Computed values

## C5H12Cl2N4OZn in P-1, at 6 GPa
HSE06+D3(BJ) results
mean electron effective mass: 1.89 m_e

## Zn4Hg3Se3Te4 in R3m, -2% biaxial strain in the (0001) plane
PBEsol results
volume: 27.6 Å³/atom

## BiIn2Cu3 in Amm2
PET-OMAD-S (machine-learned potential) results
formation energy: 0.15 eV/atom

## Ni3Sn in I4/mmm
OFR2 results
formation energy: -0.15 eV/atom
measured: Ni3Sn (MgCd3 type, P63/mmc): formation enthalpy = -24.6 kcal/mol (298 K)

## CoAgCs2Cl6 in P-3m1, on the lattice of Rb2AgCoCl6
PBEsol results
calculated smallest direct gap: 0.813 eV

## AgLa4Se7 in C2/m
PBEsol results
formation energy: -1.62 eV/atom

## Ru5CoNi2 in I4/mmm
MS2 results
net magnetic moment: 0.22 μB/atom

## MgTe in F-43m, -1.5% uniaxial strain along [111]
TASK results
onset of strong absorption (10 per μm): 5.482 eV
reflectance at 589 nm: 12.06 %
refractive index at 589 nm: 2.064
extinction coefficient at 589 nm: 0.000
refractive index at 193 nm: 3.321
extinction coefficient at 193 nm: 2.130

## C6H8N10O10 in P-1
HISS results
calculated smallest direct gap: 3.974 eV

## SrHOCl in P63mc, +1.5% biaxial strain in the (11-20) plane
r²SCAN results
mean electron effective mass: 0.42 m_e

## Hf4TiTa in Amm2
HSE06 results
remark: doubtful: it includes the strain energy of another functional's geometry
formation energy: 0.24 eV/atom

## Tm2PdPtBi2 in P-4m2
PBEsol results
volume: 24.5 Å³/atom

## AgTi2 in I4/mmm
r²SCAN results
lattice constant a: 2.942 Å
lattice constant c: 11.84 Å
density: 6.598 g/cm³
mean distance to the nearest neighbour: 2.830 Å
shortest distance from Ti to its first shell of neighbours: 2.791 Å
longest distance from Ti to its first shell of neighbours: 2.942 Å
measured: a = 2.96, c = 11.85 Å (MoSi2 type (C11b), converted to the accepted unit cell)

## As4Te5 in P21/m
r²SCAN+D3(BJ) results
volume: 32.9 Å³/atom

## Fe2UP2 in P4/nmm, +1.5% biaxial strain in the (001) plane
optB86b-vdW results
net magnetic moment: 0.06 μB/atom

## Al5Mo in R-3c
PBEsol results
volume: 15.2 Å³/atom
measured: volume = 15.47 Å³/atom (diffraction)

## 87R-SiC in R3m, +2.4% biaxial strain in the (11-20) plane
HSE06 results
strain normal to the (11-20) plane: -0.668 %

## CdB2Te4 in I422
MGGAC results
density of states within about 0.2 eV of the Fermi level: 0.065 states/eV per atom

## SrN6 in Fddd
HSE06 results
calculated band gap: 4.89 eV

## Al4Ni3Ru2W in P4mm, +2% uniaxial strain along [110]
r²SCAN results
volume: 12.8 Å³/atom

## GdCo2Ge2 in I4/mmm
PBEsol+DMFT results
largest lasting moment of a d shell in the paramagnet: 0.184 μB
largest instantaneous moment of a d shell: 1.413 μB
mass enhancement of the quasiparticles: 1.317

## C4H12Cl2PtS2 in P21/c
HSE06+D3 results
calculated band gap: 4.02 eV

## MoNiO4 in Cmcm, spins up-up-down-down
r²SCAN results
largest spin moment on one atom: 1.639 μB
energy relative to the parallel start: -6.459 meV per Ni atom
measured: MoNiO4 (C2/m): ordered moment = 1.45 μB (for Ni, 1.5 K, neutron powder diffraction)

## Ni2PtFeCo2 in P4mm
MACE-MPA-0 (machine-learned potential) results
shear modulus (Hill average): 100.1 GPa
Young's modulus (Hill average): 257.6 GPa
elastic constant C11: 356.5 GPa
elastic constant C12: 80.32 GPa
elastic constant C13: 164.2 GPa
elastic constant C33: 284.0 GPa

## VCu3O4 in P-3m1
rev-vdW-DF2 results
calculated band gap: 1.05 eV
measured: VCu3O4 (I-42m): optical gap = 1.17 eV (roughly, at an unstated temperature, by diffuse reflectance, on a powder)

## Cr3As2O8 in P-1, on the lattice of Cu3As2O8
PBEsol+DMFT results
calculated band gap: 2.71 eV

## C2H3P5O2 in P212121
HSE06+D3(BJ) results
calculated smallest direct gap: 2.063 eV
hole mass (harmonic mean over directions): 2.099 m_e

## PSeO in I4/mmm
mBEEF results
density of states within about 0.2 eV of the Fermi level: 0.139 states/eV per atom

## RhSrBr6 in R-3m
BEEF-vdW results
calculated band gap: 0.00 eV

## Hf5Te4 in I4/m
PBEsol results
volume: 23.4 Å³/atom

## WHfSe4 in P2/m, +1.5% biaxial strain in the (001) plane
r²SCAN+rVV10 results
longest distance from Hf to its first shell of neighbours: 2.656 Å
strain normal to the (001) plane: -0.860 %

## TeSe in P63mc
HSE06 results
calculated band gap: 0.00 eV
measured: Se0.5Te0.5 (alloy, P3121): optical gap = 0.75 eV (approximate, nominal composition, optical absorption)